DFT results

At the WC level, GaAlO₃ (R3m, No. 160) ((112̄0)-plane biaxial strain: -0.8%) shows an electron band mass of 0.29 m0. At the vdW-DF-cx level, a sheet of SnZrBi2Br2 (remark: doubtful: it includes the strain energy of another functional's geometry) shows a formation energy per atom of -0.43 eV/atom. According to GGA-PBEsol, Cs₂KInI₆ (Fm3̄m, No. 225) ((001)-plane biaxial strain: -1.2%) (remark: doubtful) has a direction-averaged hole mass mh (harmonic mean) of 1.050 m0. According to r²SCAN, GeSi4C4Sn (P3m1) (-2% biaxial strain in the (10-10) plane) has an electronic density of states near the Fermi level (within about 0.2 eV) of 0.078 states/eV per atom, an E_strain of 12.69 meV atom⁻¹ and an avg. in-plane stress (+ = tension) of -7.738 GPa. At the GGA-PBEsol level, ordered Mg₀.₅Cd₀.₅Se (R3̄m, No. 166) shows an elastic stiffness c33 of 113.8 GPa and an elastic stiffness c44 of 36.46 GPa. According to GGA-PBE, ZrW2Mo (P2/m) (at 10 GPa) has a cell length a of 2.797 angstrom, a b-axis length of 4.534 angstrom, a lattice parameter c of 5.278 angstrom, a mass per unit volume of 14.01 g/cm^3 and a mean NN distance of 2.732 angstrom. According to GGA-PBE, VCoP (Pnma, No. 62) has a theoretical band gap on the k-point mesh, which may exceed the true gap (0 if below 0.1 eV) of 0.00 eV. According to DFT-LDA, Th₂N₂Te (I4/mmm, No. 139) (remark: without LO-TO splitting) has a maximum zone-center phonon frequency (no LO-TO splitting) of 549 cm^-1. According to GGA-PBEsol, CrMoO₆ (P4/mmm, No. 123) has a formation energy per atom of -1.60 eV/atom. According to PBE+D3(BJ), Cs₃BrI₂ (C2/m, No. 12) has a bulk modulus of 13 GPa. According to GGA-PBE, SiGe₃N₄O₂ (P1, No. 1) (-0.8% [010] uniaxial strain) has a first-shell Si bond distance (max.) of 1.746 angstrom and an average transverse strain of 0.180 %. At the EAM (force field) level, Ni (I4/mmm, No. 139) (at 2 GPa) shows a volume of 10.7 Å^3/atom. As measured, Ni (Fm-3m) at ambient pressure has a volume of 10.94 Å³/atom (293 K, diffraction). At the r²SCAN level, TaAlCo6 (P-6m2) shows an electronic density of states near the Fermi level (within about 0.2 eV) of 1.038 states/eV per atom, a DOS spin polarization near EF of -69.75 % and a max. atomic spin moment ms of 1.340 μ_B. According to GGA-PBEsol, PtSi (Pmmn, No. 59) has a mass per unit volume of 12.93 g/cm^3, a mean NN distance of 2.423 angstrom, a cell length a of 3.391 angstrom, a b-axis length of 3.416 angstrom, a lattice parameter c of 4.948 angstrom and a d_min(Pt–any atom) of 2.423 angstrom. Measurements on PtSi (orthorhombic, Pnma) find a density of 12.47 g/cm³. According to PBE+U, ErFeO3 (Pnma) has a volume of 11.3 Å^3/atom. Experiment gives ErFeO3 (Pnma) a volume of 11.15 Å³/atom (diffraction). According to DFT-LDA, NbMoSe3Te (P3m1) has an electronic density of states near the Fermi level (within about 0.2 eV) of 0.694 states/eV per atom.